First-principles data

Q: What does HSE give for BaSrGa2F10 in C2?
A: The V/N is 16.7 Å^3/atom.

Task: estimate the PET-OMAD-S (machine-learned potential) result for Zr6InSi in P-6m2.
Answer: V/N 20.5 Å^3/atom

Q: What does r²SCAN give for Y2Ru2O7 in Fd-3m (-3% biaxial strain in the (001) plane)?
A: The V/N is 11.5 Å^3/atom.

Q: What does r²SCAN+rVV10 give for CeNiSi in P63/mmc?
A: The V/N is 18.4 Å^3/atom.

Task: estimate the r²SCAN result for ScRu2As2 in I4/mmm.
Answer: V/N 16.7 Å^3/atom

Task: estimate the PBEsol+U result for AgMnInTe3 in Cm (spins parallel).
Answer: V/N 32.7 Å^3/atom

Task: estimate the PET-OMat-S (machine-learned potential) result for V4Co5Sb5 in I-4 (+1% biaxial strain in the (100) plane).
Answer: V/N 17.3 Å^3/atom

Task: estimate the HSE result for A15 V3Pb.
Answer: V/N 15.3 Å^3/atom
Experimentally, it has a volume of 15.04 Å³/atom (diffraction).

Task: estimate the GGA-PBEsol result for Ca2TiO4 in P4122.
Answer: V/N 13.4 Å^3/atom

Task: estimate the r²SCAN result for MgZnMo2P4 in P-3m1.
Answer: V/N 15.9 Å^3/atom

Task: estimate the CHGNet 0.3.0+D3(BJ) (machine-learned potential) result for C5H16N2O10P2 in P-1 (at 1 GPa).
Answer: V/N 8.2 Å^3/atom
In experiments on C5H16N2O10P2 (P-1) at ambient pressure, the volume is 8.76 Å³/atom (193 K, diffraction).

Q: What does GGA-PBEsol give for YCo2Si2 in I4/mmm (at 10 GPa)?
A: The V/N is 13.5 Å^3/atom.